Computed values

Q: What does r2SCAN+rVV10 give for the band of the rock of CH3 bonded to N (mixed with the rock of CH3 bonded to C; the lower in wavenumber of 2 such; 2 modes per cell) at the reacting site after the step Si-H* + Hf(NEtMe)4 → Si-NEtMe* + HfH(NEtMe)3 on H-passivated Si(100)-2×1 surface made up of H–Si–Si–H dimers (1.2 nm² per periodic cell) (remark: the product may have lower forms)?
A: The harmonic wavenumber (intensity-weighted mean) is 1124 cm-1.

Task: estimate the HSE06 on r2SCAN geometries result for a Ga atom (bonded to 4 O at 1.81 to 1.94 Å) in amorphous InGaZnO4 (cooled at 270 K/ps) (defect-free, quenched sample 3) (remark: such values missed their lab check; a learned potential made the glass).
Answer: quadrupole coupling C_Q of ⁷¹Ga 23.5 MHz

Q: What does ωB97M-V//ωB97X-D3(BJ) give for the gas-phase dissociative electron attachment e⁻ + SnH2(iPr) → SnH2 + iPr⁻ (remark: not checked against measurements)?
A: The thermochemical threshold energy at 0 K is 1.68 eV.

Q: What does r²SCAN give for N≡Si3 in place of •Si≡Si3 near the (001) Si/Al$_2$O$_3$ interface (0.9 Å deep in Si, interface 1, top Al$_2$O$_3$/Si(001) interface) (remark: one site in one model; not checked against measurements)?
A: The passivation reaction energy (negative if exothermic) exchanging atoms with N2 molecules and Si (Fermi level at mid-gap of Si) is -1.48 eV.

Q: What does harmonic transition-state theory on r2SCAN+rVV10//rev-vdW-DF2 give for the reaction SiCl(CH3)2* → SiClCH3* + CH3* on Mo(110) (remark: the same calculation in rev-vdW-DF2 missed its lab check on barriers; only an estimate, as no saddle converged; a reactant or product has no intact minimum)?
A: The log10 of the backward rate constant in s⁻¹ (300 °C, per site at unit coverages) is 7.1.

Q: What does RPBE on r2SCAN+rVV10 geometries give for a shorted capacitor of polar (Pca21) Hf0.5Zr0.5O2 (001) between RuAl(110) electrodes (6 cation planes thick, ordered alloy, CsCl-type RuAl strained to fit the film, abrupt single-domain model, polarization counted from cubic fluorite) (remark: not checked against measurements; the film is so thin that its interfaces distort its middle)?
A: The out-of-plane electric field in the film (negative if it opposes the polarization) is -0.6 MV/cm.

Q: What does RPBE on r2SCAN geometries give for [001](110) slip in AlIr (Pm$\bar{3}$m, cubic) (2% biaxial compressive strain in the plane) (remark: not checked against measurements)?
A: The unstable stacking fault energy (relaxed only along the normal) is 1523 mJ/m².

Q: What does vdW-DF2 give for TaCl$_5$/TiN(100), clean surface (associative (non-dissociative) adsorption at 0.86 nm⁻²) (remark: the same calculation in r2SCAN+rVV10 missed its lab check)?
A: The adsorption energy (negative if bound) is -3.41 eV.

Task: estimate the B2GP-PLYP-D3(BJ)//ωB97X-D3(BJ) result for the gas-phase dissociative electron attachment e⁻ + ZrCl2(NMe2)2 → ZrCl2(NMe2)⁻ + NMe2 (remark: not checked against measurements).
Answer: thermochemical threshold energy at 0 K 3.13 eV

Q: What does GGA-PBEsol give for Pca2_1 Hf$_{0.5}$Zr$_{0.5}$O$_2$:(La,Y) with 3.12% La and 3.12% Y on the cation sublattice and 1.56% charge-compensating V_O on the O sublattice (cell relaxed to zero stress, single Hf$_{15}$Zr$_{15}$LaYO$_{63}$ SQS, all units switched together via the tetragonal structure) (remark: the same calculation in r2SCAN+rVV10 missed its lab check; real films switch at far lower fields)?
A: The intrinsic coercive field from the path's steepest slope (forward) is 10.4 MV/cm and the intrinsic coercive field from the path's steepest slope (backward) is 7.6 MV/cm.

Q: What does transition-state theory on ωB97M-V//r2SCAN+rVV10 give for the reaction [C4H9S]* + HfCl4 → Cl* + [C4H9S]HfCl3* at a full inhibitor layer of butanethiol (bound by BuSH + OH* → C4H9S* + H2O; 3.1 per nm²), less one molecule per cell, on amorphous Ta$_2$O$_5$ with 4.7 OH per 100 Å² of surface (1.27 nm² surface unit cell, gas-phase pressure of 10 Pa) (remark: not checked against measurements; an unconfirmed saddle; one patch of a glass that a learned potential made; the product can fall back, so it assumes a further step that takes 1 s; the slab has a lower form; with estimated vibrations)?
A: The log10 of the net rate per site in s⁻¹, ignoring competing reactions (150 °C) is 1.0, the log10 of the net rate per site in s⁻¹, ignoring competing reactions (250 °C) is 0.8 and the log10 of the net rate per site in s⁻¹, ignoring competing reactions (350 °C) is 0.7.

Task: estimate the transition-state theory on r2SCAN+rVV10 result for the reaction Si-O + HBr → Si-Br + H-O of one molecule with one Si-O bond in organosilicate glass (SiCOH) with CH2 as a quarter of its bridges (modelled as Si32C16O48H32) (at one 1.64 Å bond picked for a low transition state, with the attacked Si bonded to 3 O and 1 C, and the leaving O to 2 Si at an angle of 135° to the bond) (remark: not checked against measurements; the glass is a bond-switching model; rough, as the saddle's unstable mode wasn't resolved; no tunnelling or back reaction).
Answer: log10 of the prefactor in s⁻¹ (including the zero-point term, 900 °C) 11.8

Task: estimate the r2SCAN + harmonic transition-state theory result for a regular Si-N bond near the interface of Si3N4 on the polar faces of GaN (1.1 Å into the amorphous Si3N4 from interface 2, the N face, (000-1), of GaN against Si3N4, total charge 0, reaction: Si-N + H2O → Si-OH + H-N) (remark: one path at one site in one model; the bonds that change differ from those named; an end point may not be fully relaxed; may include a change elsewhere in the stack; more than one step, with one saddle converged; only H's modes are counted, with one too many at the saddle; no tunnelling; not checked against measurements).
Answer: kinetic isotope effect on the forward rate, hydrogen over deuterium (at 125 °C) 1.0 and kinetic isotope effect on the forward rate, hydrogen over deuterium (at 400 °C) 1.0

Task: estimate the r2SCAN+rVV10 result for a C atom (in C3H8HfN; bonded to 2 H, N and C) of the adsorbed product of the step O-H* + (O)2Hf(NEtMe)2* → (O)3Hf(NEtMe)* + HNEtMe (earlier: Hf(NEtMe)4 binds at O-H and loses NEtMe as HNEtMe, then the grafted group loses NEtMe as HNEtMe to another O-H) on hydroxylated α-Al2O3(0001), with 15.3 bridging OH per nm² (coverage 0.73 per nm²) (remark: the product may have lower forms).
Answer: bond length C-H 1.10 Å, bond length C-N 1.45 Å, bond length C-C 1.52 Å and height above the adsorbate-free surface's top heavy atom 3.9 Å

Task: estimate the r2SCAN+rVV10//rev-vdW-DF2 result for the reaction Ni(dmap)* + H* → Ni* + Hdmap* on Ni-terminated δ-Ni2Si(100) (axes b < a < c) (Hdmap: 1-dimethylamino-2-propanol, dmap: 1-dimethylamino-2-propoxide) (remark: this method puts whole depositions too far uphill).
Answer: reaction energy (each species adsorbed separately) 0.29 eV

Q: What does ωB97M-V//ωB97X-D3(BJ) give for the gas-phase dissociative ionization e⁻ + TiCpBr → TiBr + Cp⁺ + 2 e⁻ (remark: not checked against measurements; unsure, as CCSD(T) disagrees)?
A: The thermochemical threshold energy at 0 K is 12.94 eV.

Task: estimate the r²SCAN result for Si$_3$Ge (P-4m2) with a substitutional Sb concentration of 2.5×10²⁰/cm³ (2.08% of Ge lattice sites) (periodically doped ordered alloy, neutral impurities, r2SCAN cell parameters from before doping, excluding SOC) (remark: not checked against measurements).
Answer: number of free electrons per dopant 1

Q: What does r2SCAN+rVV10 give for an isolated slab with 8 metal-atom layers built from bulk P42/nmc HfO$_2$ in the (100) orientation (4 adsorbed H$_2$O per face per 37 Å² surface unit cell, indices based on a 3.6 × 3.6 × 5.2 Å unit cell) (remark: not checked against measurements; it may have no barrier to the lower form; only metastable)?
A: The energy relative to the bulk monoclinic (P21/c) phase and free H2O at 0 K is -20.2 meV per cation and the energy above the lowest structure found for this film is 16 meV per cation.

Q: What does r2SCAN+rVV10 give for 3-layer GaSe with AbbA BccB CaaC stacking (stacking listed bottom to top, anions in uppercase) (remark: not checked against measurements)?
A: The share of the conduction band minimum on layer 2 from the bottom is 41 % and the share of the conduction band minimum on layer 3 from the bottom is 28 %.

Q: What does r²SCAN give for L12 SnNi$_3$ (Pm$\bar{3}$m, cubic)?
A: The lattice constant a is 3.688 Å.
Experimentally, it has a = 3.734 Å (single crystal, single-crystal X-ray diffraction).

Task: estimate the HSE06 on r2SCAN geometries result for an interstitial Rh in 42% H a-SiC:H (in the 0 charge state, mean over the most stable site of each cell) (remark: not checked against measurements; the glass is a bond-switching model; charge or spin leaves the guest in some cells).
Answer: solution energy (against a free Rh atom) -3.86 eV

Task: estimate the LAK on r2SCAN geometries result for a Ga atom (bonded to 4 O; 3.39 Å from the defect) at interstitial H (charge -1; as H on metal; nearest metals In at 1.7 Å, In at 3.1 Å, In at 3.2 Å, Ga at 3.4 Å and Ga at 3.5 Å) in amorphous 2:2:1 indium-gallium-zinc oxide (remark: such values missed their lab check; a learned potential made the glass; usually not the lowest form at this charge; includes a lasting rearrangement of the glass; the sign means little, as η is near 1).
Answer: quadrupole coupling C_Q of ⁷¹Ga 18.2 MHz

Q: What does rev-vdW-DF2 give for CHCHCHCC on the Al-terminated (110) surface of Al$_3$Ta (remark: this method missed its lab check)?
A: The formation energy (against CH4(g) and H2(g)) is 6.42 eV.

Task: estimate the r²SCAN result for amorphous LaAlO$_3$ with one added Al atom (q = +3 e, averaged over the simulation cells) (remark: a learned potential made the glass).
Answer: Bader charge of Al (at the transition state of migration) 2.55 e, net spin moment (at the transition state of migration) 0 μB, distance from Al to its nearest atom (at the transition state of migration) 1.75 Å and strain energy of the glass (at the transition state of migration) 9.13 eV

Q: What does PBE0-D3(BJ)/SMD//B3LYP-D4 with 12 explicit outer waters give for the reaction [ZrCl(OH)$_3$(H$_2$O)$_2$] + Cl⁻ + H⁺ ⇌ [ZrCl$_2$(OH)$_2$(H$_2$O)$_2$] + H$_2$O in aqueous solution (remark: not checked against measurements, and ωB97M-V/SMD's mean absolute error on binding constants is 1.8 log units)?
A: The log10 of the equilibrium constant at 25 °C is -0.2.

Q: What does r²SCAN give for O vacancy near the amorphous HfO$_2$/amorphous InGaZn$_4$O$_7$ interface (0.9 Å deep in a-InGaZn$_4$O$_7$, measured from interface 2) (remark: one site in one model; shallow levels aren't counted; a nearby site is lower; a lower state of another sort isn't counted; a lower structure may be missing)?
A: The stable charge with the Fermi level at the VBM of amorphous InGaZn4O7 is 2 e and the stable charge with the Fermi level at the CBM of amorphous InGaZn4O7 is 0.00 e.

Q: What does GGA-PBEsol give for wurtzite-structure Al$_{0.83}$Sc$_{0.17}$N with 4.17% of its cation sites occupied by Y (zero stress, one Al$_{38}$Sc$_8$Y$_2$N$_{48}$ special quasirandom structure (SQS), single-domain) (remark: the same calculation in r2SCAN+rVV10 missed its lab check)?
A: The piezoelectric constant d33 is 13.6 pm/V, the piezoelectric constant d31 is -5.3 pm/V, the piezoelectric constant d15 is -3.5 pm/V and the piezoelectric constant d33,f of a clamped film (along c) is 8.29 pm/V.

Task: estimate the DD-PBE0 result for one F atom replacing one O atom in amorphous In-Ga-Zn oxide (In:Ga:Zn atomic ratio 1:4:1) (first shell of the O site before the defect is introduced: Ga at 1.82 Å, Zn at 1.96 Å, In at 2.08 Å) (remark: a learned potential made the glass; not checked against measurements; one site in one model).
Answer: reaction energy of filling the O vacancy (negative if favourable) (from ½F2, charge 0 when empty and +1 when filled, Fermi level at the conduction band minimum) -3.34 eV and reaction energy of filling the O vacancy (negative if favourable) (from ½F2, charge +2 when empty and +1 when filled, Fermi level at the conduction band minimum) -5.98 eV

Task: estimate the LDA result for polar orthorhombic (Pca21) HfO$_2$ with Y on 3.12% of the cation sites and Nb on 3.12% of the cation sites (fully relaxed (zero stress), one Hf$_{30}$YNbO$_{64}$ SQS realization, single ferroelectric domain, Voigt axes 1 ∥ long lattice vector and 3 ∥ P counted from fluorite) (remark: not checked against measurements).
Answer: elastic constant C44 95 GPa, elastic constant C55 100 GPa and elastic constant C66 142 GPa

Task: estimate the rev-vdW-DF2 with spin-orbit coupling result for an antiparallel PtSe$_2$ homobilayer with the stacking sequence AbC AcB (stacking listed bottom to top, anions in uppercase) (remark: not checked against measurements).
Answer: calculated band gap 0.4 eV

Task: estimate the r2SCAN+rVV10 result for Zn,O-codoped wurtzite GaN with 4.17% of the cation sites occupied by Zn and 4.17% of the anion sites by O (zero stress, one Ga$_{46}$Zn$_2$N$_{46}$O$_2$ special quasirandom structure (SQS), single-domain).
Answer: clamped-ion piezoelectric constant e33 -0.86 C/m², internal-strain part of the piezoelectric constant e33 1.67 C/m² and clamped-ion elastic constant C33 458 GPa

Task: estimate the B3LYP-D4/C-PCM result for the second intermediate in the aqueous cleavage of the Si-O bond of SiF3-OSi(OH)3 (a cluster model of SiO2) by HF2⁻ with NH4⁺ (3 further explicit waters, etchant at 1 mol/L, its parts already together, associative path; at this point: adduct).
Answer: Si-O distance (bond to the leaving group) 1.742 Å